Calculated properties

* cubic YPt₃(110) on a fcc nickel(110) substrate: r2SCAN+rVV10 interface separation energy 4.19 J/m^2, d_min (film–substrate) 2.39 Å, contact potential difference Φ(YPt₃) − Φ(Ni) 0.443 eV
* P63/mmc MoTe2(0001) on P21/m V2O5(001): r2SCAN+rVV10 with HSE06 band edges VBO (MoTe₂ relative to V₂O₅) 2.15 eV, CBO (MoTe₂ relative to V₂O₅) 0.525 eV
* Pnma SrCO3(001) on P4bm Ba2TiSi2O8(110), fit 2: r2SCAN+rVV10 with HSE06 band edges VBO (SrCO₃ relative to Ba₂TiSi₂O₈) 0.136 eV, CBO (SrCO₃ relative to Ba₂TiSi₂O₈) 0.677 eV
* P-4m2 AlGaAs2(100) [zincblende (110)] on Fm-3m CrN(100): r2SCAN+rVV10 with HSE06 band edges VBO (AlGaAs₂ relative to CrN) 0.594 eV, CBO (AlGaAs₂ relative to CrN) 0.725 eV
* AlB2-type ThNi₂(101̄0) on a C49 zirconium disilicide (021) substrate: r2SCAN+rVV10 interface separation energy 4.61 J/m^2, d_min (film–substrate) 2.17 Å, contact potential difference Φ(ThNi₂) − Φ(ZrSi₂) -0.190 eV
* Fm-3m MgO(100) on R-3m Sr2NI(0001): r2SCAN+rVV10 interface separation energy 0.185 J/m^2, d_min (film–substrate) 3.37 Å, interfacial dipole 0.216 eV
* 4H-SiC channel with an a-BaZrO₃ dielectric: r2SCAN (remark: a learned potential made the glass) insulator density 4.90 g/cm^3, insulator ε∞ 3.51
* film of columbite calcium metaniobate (010) on cubic zinc sulfide (110): r2SCAN+rVV10 with HSE06 band edges VBO (CaNb₂O₆ relative to ZnS) -2.45 eV, CBO (CaNb₂O₆ relative to ZnS) -0.567 eV
* tetragonal tantalum phosphide (101) on a zinc-blende beryllium telluride (100) substrate, lattice match 2: r2SCAN+rVV10 (remark: this method failed a lab check: work of separation) interface separation energy 1.43 J/m^2
* YInO3/YLuO3 on BaSn0.5Ti0.5O3(001): a dielectric-dependent hybrid with spin–orbit coupling VBO (YInO₃ relative to YLuO₃) -0.409 eV, calculated energy gap of YInO₃ 4.72 eV, calculated energy gap of YLuO₃ 6.36 eV
* rhombohedral bismuth(0001) on a hexagonal Ta₂GaC(0001) substrate: r2SCAN+rVV10 interface separation energy 2.30 J/m^2, d_min (film–substrate) 2.82 Å, contact potential difference Φ(Bi) − Φ(Ta₂GaC) -0.776 eV
* cubic zinc monosulfide: r2SCAN atomic volume 20 Å³ per atom; vs expt.: volume 20.51 Å³/atom (diffraction)
* lithium fluorosulfate (C2/m, monoclinic): r2SCAN+rVV10 formation enthalpy -2.0 eV/atom
* WSSe on MoSSe: HSE06 with r2SCAN's spin-orbit shift calculated energy gap of MoSSe 1.94 eV, calculated energy gap of WSSe 1.90 eV
* cubic gallium phosphide (110) on a perovskite gadolinium orthogallate (100) substrate, lattice match 2: r2SCAN+rVV10 interface separation energy 1.50 J/m^2, d_min (film–substrate) 1.98 Å, interfacial dipole 1.32 eV
* Fm-3m Cs2SnCl6(111) on R-3m Sb2Te2Se(0001): r2SCAN+rVV10 interface separation energy 0.197 J/m^2, d_min (film–substrate) 3.75 Å, interfacial dipole -0.231 eV
* film of monoclinic PbTi₃O₇(100) on cubic cesium lead chloride (110): r2SCAN+rVV10 with HSE06 band edges VBO (PbTi₃O₇ relative to CsPbCl₃) -1.50 eV, CBO (PbTi₃O₇ relative to CsPbCl₃) 0.232 eV
* I4/m Ga2Te5(100) on Pnma TaVO5(100): r2SCAN+rVV10 interface separation energy 0.103 J/m^2, d_min (film–substrate) 2.87 Å, interfacial dipole -0.479 eV
* film of orthorhombic tetraindium triselenide (010) on defect chalcopyrite zinc aluminum telluride (100), lattice match 2: r2SCAN+rVV10 with HSE06 band edges VBO (In₄Se₃ relative to ZnAl₂Te₄) 0.940 eV, CBO (In₄Se₃ relative to ZnAl₂Te₄) -0.633 eV
* nickel(111) contact to α-In₂Se₃ monolayer (octahedral indium down): r2SCAN+rVV10 (remark: the sheet didn't stay whole) unrelaxed work of adhesion 1.97 J/m^2, monolayer–substrate separation 1.99 Å, WF of the contact 4.99 eV, shift of the vacuum level caused by the 2D overlayer -0.883 eV
* promethium yttrium silicide (Pm₂YSi₂) (P4/mbm, tetragonal), (110) face: r2SCAN work function Φ 2.8 eV
* Be impurity in Cu at T = 450 K: r2SCAN free energy of solute segregation to grain boundaries -0.412 eV, E_seg at the most stable site -0.595 eV, excess volume per solute atom -2.80 Å^3
* rhombohedral KNdTe₂(0001) on a rhombohedral indium monoselenide (0001) substrate: r2SCAN+rVV10 interface separation energy 0.201 J/m^2, d_min (film–substrate) 3.18 Å, interfacial dipole -1.67 eV
* perovskite yttrium scandate (100) on a fluorite-type mercuric fluoride (110) substrate: r2SCAN+rVV10 interface separation energy 1.97 J/m^2, d_min (film–substrate) 2.02 Å, interfacial dipole 0.525 eV
* monoclinic HZO(001) [ferroelectric hafnia (100)] on a MoSi2-type OsAl₂(001) substrate: r2SCAN+rVV10 interface separation energy 2.44 J/m^2, d_min (film–substrate) 1.79 Å, interfacial dipole 0.681 eV
* tetragonal Hf₃Si₂(110) deposited on zinc-blende aluminum antimonide (110): r2SCAN+rVV10 with HSE06 band edges (remark: this method failed a lab check: a barrier's change between two metals on one substrate) electron barrier height 0.852 eV, hole barrier height 0.702 eV
* AuIn₂(111) contact to gallium selenide monolayer: r2SCAN+rVV10 unrelaxed work of adhesion 0.295 J/m^2, monolayer–substrate separation 3.11 Å, WF of the contact 4.21 eV, shift of the vacuum level caused by the 2D overlayer -0.111 eV
* bcc tantalum(110) deposited on tetragonal Si₃Ge(112) [diamond structure (110)]: r2SCAN+rVV10 with HSE06 band edges (remark: this method failed a lab check: a barrier's change between two metals on one substrate) electron barrier height 0.401 eV, hole barrier height 0.424 eV
* hafnium manganese germanide (HfMnGe) (P6̄2m, hexagonal): r2SCAN shear modulus 83 GPa, elastic modulus 203 GPa
* rhombohedral Ba₂NF(0001) on a tetragonal silver tetrafluoroaurate (112) substrate: r2SCAN+rVV10 interface separation energy 1.77 J/m^2, d_min (film–substrate) 2.49 Å, interfacial dipole -3.77 eV
* 2D heterostructure yttrium oxyiodide/zirconium nitride chloride: r2SCAN+rVV10 with HSE06 band edges CBO (YOI relative to ZrNCl) 2.16 eV
* AlSiP (R3m, rhombohedral): r2SCAN total magnetic moment per atom 0.0 μB/atom